DFT results

DFT-PBE run on Hf3Sr2BaO9 (P4/mmm, tetragonal) finished: computed minimum direct energy gap = 4.034 eV
PBE+U run on Li3V2SbO6 (C2/m) finished: E_form = -2.20 eV atom⁻¹
DFT-PBE run on Sn3SiO8 (R-3, rhombohedral), ε_biax = +1.5% in the (10-10) plane finished: lattice parameter c = 9.050 angstrom, density ρ = 6.660 g/cm³, mean NN distance = 1.926 angstrom, min. Si–1NN distance = 1.839 angstrom, longest Si bond length in the first coordination shell = 1.877 angstrom, perpendicular strain ε⊥ along the (10-10) normal = -1.046 %
DFT (LDA) run on MoW2TaP4 (Pmm2, orthorhombic), +3% strain along [100], no Poisson relaxation finished: density of electronic states g(E) within roughly 0.2 eV on either side of the Fermi level = 0.419 states/eV per atom
DFT (r2SCAN) run on ellisite (Tl3AsS3) finished: mean atomic volume = 27.6 Å³/atom [experiment: volume 26.41 Å³/atom (diffraction)]
MACE-MPA-0 (machine-learned potential) run on Al3Ag2Co (P3m1, trigonal), uniaxially strained by -2% along [1-100] finished: mean atomic volume = 15.1 Å³/atom
DFT-PBE run on rock-salt titanium nitride (Fm-3m, cubic) finished: density of electronic states g(E) within roughly 0.2 eV on either side of the Fermi level = 0.425 states/eV per atom, mean Fermi velocity ⟨vF⟩ = 7.023 10⁵ m/s
rev-vdW-DF2 run on Pb3Si3C4Ge2 (P3m1, trigonal), uniaxially strained by -1% along [1-100] finished: length of lattice vector a = 3.388 angstrom, lattice parameter c = 21.21 angstrom, density ρ = 7.031 g/cm³, mean NN distance = 2.149 angstrom, min. Si–1NN distance = 1.876 angstrom, longest Si bond length in the first coordination shell = 2.458 angstrom
MACE-MPA-0+D3(BJ) (machine-learned potential) run on Nb2O5 (Pmmn) finished: mean atomic volume = 14.5 Å³/atom [experiment: Nb2O5 (C2/c): volume 11.91 Å³/atom (diffraction)]
PBEsol+D3(BJ) run on Hg2SeTe (R3m) finished: lowest q = 0 optical phonon frequency ν_opt (minus sign if imaginary) = 16.40 cm⁻¹
DFT-PBE run on TaLiF3 (R-3, rhombohedral), lattice fixed to that of LiVF3 (remark: doubtful: the gap is so narrow that the bands may be crossed or inverted) finished: computed minimum direct energy gap = 0.120 eV
SevenNet-l3i5+D3(BJ) (machine-learned potential) run on RbH8GaN4 (P4/n, tetragonal) finished: elastic tensor component C44 = 8.85 GPa, Poisson's ratio νH in the Hill approximation = 0.235, vL (polycrystal) = 3.248 km s⁻¹, transverse acoustic velocity vT in polycrystalline form = 1.911 km s⁻¹, Debye temperature ΘD from the average sound velocity = 290.1 K
DFT-PBEsol run on PdCo3 (Imm2, orthorhombic), -3% strain along [100], no Poisson relaxation finished: mean NN distance = 2.467 angstrom, min. Pd–1NN distance = 2.491 angstrom, longest Pd bond length in the first coordination shell = 2.547 angstrom
rev-vdW-DF2 run on rutile TiO2 (P42/mnm), +3% shear strain between [001] and [100] (remark: doubtful: the cell may not be fully relaxed) finished: hole conductivity effective mass (directional harmonic mean) = 3.074 m₀, ΔE vs. the undeformed cell = 3.451 meV per atom, σ_shear = 3.480 GPa [experiment: unstrained TiO2 (anatase, I41/amd): hole mass 0.8 m_e (298 K)]
DFT (r2SCAN) run on V3MoSe8 (C2/m, monoclinic) finished: mean atomic volume = 20.0 Å³/atom
DFT (LDA) run on Zr2HgCdS6 (R32, rhombohedral), ε_biax = +1.6% in the (0001) plane finished: electron band mass = 0.38 m₀